Simulation summary

We ran GGA-PBEsol on CaCl2-type PtO2 and found that its heat of formation is -0.58 eV/atom. In experiments on PtO2 (phase not stated), the formation enthalpy is -134 kJ/mol, or -0.464 eV/atom (298 K).
When the Li-Y compound Li5Y3 (Amm2) is calculated with r²SCAN (remark: doubtful), the heat of formation is 0.17 eV/atom.
When a sheet of Ge4Se3Te (P21/m) (1 layer) is calculated with DFT-LDA (remark: doubtful: it relaxed to a cell whose proportions differ from the given one's by over 8%), the heat of formation is -0.07 eV/atom.
When the radium calcium tungsten oxide Ra2CaWO6 (Fm-3m) is calculated with r²SCAN, the heat of formation is -3.04 eV/atom.
When LuSc3H4O4Se4 (Cm) is calculated with HSE, the heat of formation is -2.01 eV/atom.
When the scandium rhodium arsenide Sc6RhAs2 (P-62m) is calculated with TM (remark: doubtful: it includes the strain energy of another functional's geometry), the heat of formation is -0.88 eV/atom.
We ran PET-MAD-S 1.6+D3(BJ) (machine-learned potential) on Y4N2S2Se (C2/m) and found that its heat of formation is -2.26 eV/atom.
When the mercury cadmium telluride Hg3CdTe4 (Pc) is calculated with r²SCAN, the heat of formation is -0.28 eV/atom.
We ran r²SCAN on B-type Y2O3 and found that its heat of formation is -3.91 eV/atom. When Y2O3 (cubic, Ia-3) is measured, the formation enthalpy is -1905 kJ/mol, or -3.949 eV/atom (thermochemical tables).
We ran GGA-PBEsol on the barium molybdenum tungsten selenide Ba2MoW5Se6 (Pm) and found that its heat of formation is -0.67 eV/atom.
We ran optPBE-vdW on GaB3N3P (P3m1) (remark: doubtful: it includes the strain energy of another functional's geometry) and found that its heat of formation is -0.38 eV/atom.
When the tin germanide Sn3Ge5 (P-43m) is calculated with r²SCAN, the heat of formation is 0.04 eV/atom.
When MgAg2Cu (I4/mmm) is calculated with r²SCAN, the heat of formation is -0.05 eV/atom.
We ran r2SCAN+D3(BJ) on In2Al5P3Sb4 (R3m) and found that its heat of formation is -0.30 eV/atom.
We ran GGA-PBEsol on K2Na2OBr2 (I4/mmm) and found that its heat of formation is -1.45 eV/atom.
When Nb4Mo2Si3Ge (Amm2) is calculated with HSE, the heat of formation is -0.58 eV/atom.
When the Ta-Nb-W compound Ta2NbW5 (I4/mmm) is calculated with r2SCAN+SOC (remark: doubtful: it includes the strain energy of another functional's geometry), the heat of formation is -0.09 eV/atom.
We ran GGA-PBEsol on the Ru-Rh-Co compound RuRh3Co2 (P3m1) and found that its heat of formation is 0.08 eV/atom.
When the Ca-Pd-Ag compound Ca5PdAg4 (P4/mmm) is calculated with r²SCAN, the heat of formation is -0.36 eV/atom.
We ran r²SCAN on SrIn8 (I4/mmm) and found that its heat of formation is -0.18 eV/atom.
We ran MACE-MPA-0 (machine-learned potential) on the lithium lutetium sulfide LiLuS2 (I4_1/amd) and found that its heat of formation is -1.85 eV/atom.
We ran r2SCAN+SOC on Ti6CuTeSe (P-6) and found that its heat of formation is -0.52 eV/atom.
We ran HSE on the Fe-In-Sn-Pb compound Fe6In2SnPb3 (Imm2) (remark: not the ground state) and found that its heat of formation is 0.15 eV/atom.
When the niobium sulfide NbS2 (P-6m2) is calculated with rVV10, the heat of formation is -1.17 eV/atom. When NbS2 (phase not stated) is measured, the formation enthalpy is -356 kJ/mol (298.15 K).
We ran rVV10 on the Co-In compound CoIn4 (Pm-3m) and found that its heat of formation is 0.07 eV/atom.
When the yttrium manganese aluminum silicide Y3MnAl3Si2 (P-62m) is calculated with GGA-PBEsol (remark: not the ground state), the heat of formation is -0.64 eV/atom.
When the Ag-Cu compound Ag6Cu (Immm) is calculated with HSE (remark: doubtful: a reported test of magnetic order or of stability may not show what is said of it), the heat of formation is 0.04 eV/atom.
When Zr3Mn3Ir3Si2Ge (Imm2) is calculated with SevenNet-l3i5 (machine-learned potential), the heat of formation is -0.53 eV/atom.
We ran HSE on the Zr-Fe-In compound Zr2FeIn (P4/mmm) (remark: doubtful: it includes the strain energy of another functional's geometry) and found that its heat of formation is -0.14 eV/atom.
When thorium brannerite (ThTi2O6) is calculated with GGA-PBEsol, the heat of formation is -3.41 eV/atom. Experiment gives ThTi2O6 (C2/m) a formation enthalpy of -3097 kJ/mol (298 K, oxide melt drop solution calorimetry).
We ran optB86b-vdW on the Ni-Sn-Bi compound Ni12Sn3Bi (P4/mmm) and found that its heat of formation is -0.13 eV/atom.
We ran r²SCAN on Ru4IrRh3Co6 (Pm) (remark: doubtful: it includes the strain energy of another functional's geometry) and found that its heat of formation is 0.09 eV/atom.